| formula | space group | case | method | remark | net moment [μB/atom] | lab value |
|---|---|---|---|---|---|---|
| Ce3LiNa2S6 | C2/m | - | HSE03 | - | 0.25 | - |
| Pt8NiPd | P4/m | +0.8% biaxial strain in the (001) plane | HSEsol | - | 0.54 | - |
| Pd5CuTi2 | I4/mmm | -3.6% (001) biaxial strain, out-of-plane dimension fixed | HSEsol | - | 0.15 | - |
| M'-type gadolinium tantalate | - | +2% (001) biaxial strain, out-of-plane dimension fixed | r2SCAN0 | - | 1.17 | unstrained GdTaO4 (C2/c): saturation moment per atom 1.147 μB (powder, saturating magnetisation at 2 K and 9 T) |
| Fe2Nb5Ta | I4/mmm | - | PBEsol | - | 0.14 | - |
| AlCo2Hf | I4/mmm | - | HSEsol | - | 0.25 | AlCo2Hf (Fm-3m): saturation moment per atom 0.203 μB (at 4.2 or 5 K) |
| α-AuO2F6 | - | under an applied pressure of 4 GPa | rVV10 | - | 0.11 | - |
| MoZnF6 | R-3 | - | PBEsol | - | 0.25 | - |
| ZnMn3S2Te2 | R3m | - | HSE06 | not the ground state | 1.88 | - |
| Ni2Mn | Fd-3m | - | r2SCAN+rVV10 | not the ground state | 1.73 | - |
| Ga2Ag3Dy | P6/mmm | in the DyCu3Ga2 lattice | r2SCAN | - | 0.81 | - |
| FeCa2O2F2 | I4/mmm | - | HSE03 | - | 0.57 | - |